Calculated properties

DFT (PBEsol) gives hexagonal HfSiTi (P-62m) (remark: without LO-TO splitting) a maximum zone-center phonon frequency (no LO-TO splitting) of 444 1/cm.
hybrid DFT (HSE06) predicts that cubic CuMo2Ti (F-43m) has a density of states within about 0.2 eV of the Fermi energy of 0.888 states/eV per atom and a mean Fermi speed of 2.917 10⁵ m/s.
MACE-MPA-0 (machine-learned potential) gives orthorhombic O4PbZn2 (Cmmm) an average volume per atom of 13.1 Å³ per atom.
DFT (LDA) predicts that BaSr3C8 (C2) (remark: doubtful: the cell isn't fully relaxed) has a computed E_gap of 1.81 eV.
HSE03 predicts that CaNi4O8 (R-3m) has a net magnetic moment μ of 0.15 μB/atom.
DFT (r2SCAN) gives rhombohedral AlB6Ga2 (R-3m) (remark: doubtful) a maximum zone-centre phonon frequency ω_max of the modelled cell of 932.3 1/cm.
DFT (LDA) predicts that tetragonal F (fluorine) (I4/m) (remark: without LO-TO splitting) has a maximum zone-center phonon frequency (no LO-TO splitting) of 895 1/cm.
r²SCAN+rVV10 gives tetragonal MnO6SnSr2 (I4/m) (lattice fixed to that of Sr2TiSnO6) a net magnetic moment μ of 0.30 μB/atom.
r²SCAN+rVV10+SOC gives monoclinic As3S2SbSe4 (Cm) an average volume per atom of 24.5 Å³ per atom.
DFT (LDA) gives tetragonal Ga2Se3 (gallium(III) selenide) (I4_1md) an enthalpy of formation of -0.52 eV atom⁻¹. Measurements on Ga2Se3 (cubic, F-43m) find a formation enthalpy of -408.8 kJ/mol (298 K).
rVV10 gives monoclinic BiSbTe5 (Cm) (-2% uniaxial deformation along [010]) an average volume per atom of 37.1 Å³ per atom.
r²SCAN+rVV10 predicts that trigonal F6GaInMn (P312) has a net magnetic moment μ of 0.56 μB/atom.
DFT (r2SCAN) gives rhombohedral Ga2In3P3Sb2 (R3m) (remark: without LO-TO splitting) a maximum zone-center phonon frequency (no LO-TO splitting) of 353 1/cm.
optB88-vdW gives monoclinic B4Nb3Ti (Cm) a density of states within about 0.2 eV of the Fermi energy of 0.292 states/eV per atom.
GW (G₀W₀@r²SCAN) gives tetragonal ordered Mg0.5Zn0.5O (P-4m2) (under 3 GPa pressure) a computed minimum direct band gap of 4.227 eV. As measured, Mg0.5Zn0.5O (alloy, P63mc) has a band gap of 4.5 eV (film).
PET-OMat-S (machine-learned potential) predicts that hexagonal N5Nb2Ta2V (P-6m2) has an elastic modulus C44 of 179.7 GPa, a Poisson's ratio (Voigt–Reuss–Hill average) of 0.232, a longitudinal acoustic velocity (polycrystalline average) of 7.600 km/s, a transverse sound velocity v_t of the polycrystalline aggregate of 4.490 km/s and a Debye temperature Θ_D from the average sound velocity of 674.5 K.